DFT results

As measured, unstrained VTe2 (C2/m) has a volume of 24.47 Å³/atom (diffraction). When 1T-VTe2 (P-3m1) (-3% biaxial strain in the (0001) plane) is calculated with LDA, the mean atomic volume is 22.5 Å³ per atom.

When Cu2Ag (No. 63) is calculated with r2SCAN+rVV10 (remark: doubtful: it includes the strain energy of another functional's geometry), the ΔEf is 0.10 eV per atom.